Q: What does DFT-r2SCAN give for cubic K2NaAlF6 (Fm-3m) ((111) in-plane biaxial strain of +2%)?
A: The volume is 13.6 Å³/atom.
In the lab, unstrained K2NaAlF6 (Fm-3m) shows a volume of 13.36 Å³/atom (diffraction).

Q: What does DFT (LDA) give for fct PtFe?
A: The net moment is 1.61 μB/atom.
In the lab, PtFe (P4/mmm) shows a net moment of 1.7 μB/atom.

Q: What does GFN1-xTB (tight binding) give for hcp Cu (P63/mmc) (+3% uniaxial strain along [11-20]) (remark: without LO-TO splitting)?
A: The top optical phonon is 150 cm-1.

Task: estimate the PET-OMAD-S (machine-learned potential) result for Sn2GeP4 (P21/m).
Answer: volume 26.3 Å³/atom

Task: estimate the DFT-PBEsol result for tetragonal Pb2HfSnO6 (I4/m) ((100) in-plane biaxial strain of -1.6%).
Answer: volume 13.3 Å³/atom

Q: What does DFT (LDA) give for tetragonal Cu2ZnSiTe4 (I-42m)?
A: The volume is 25.1 Å³/atom.

Q: What does PET-OMat-S (machine-learned potential) give for tetragonal HfNbC2 (P4/mmm) (remark: without LO-TO splitting)?
A: The top optical phonon is 599 cm-1.

Q: What does DFT-r2SCAN give for tetragonal K3NbO8 (I-42m) ((100) plane strained biaxially by +3.6%, remaining dimensions unchanged)?
A: The mean distance to the nearest neighbour is 1.855 Å, the shortest distance from Nb to its first shell of neighbours is 2.012 Å and the longest distance from Nb to its first shell of neighbours is 2.065 Å.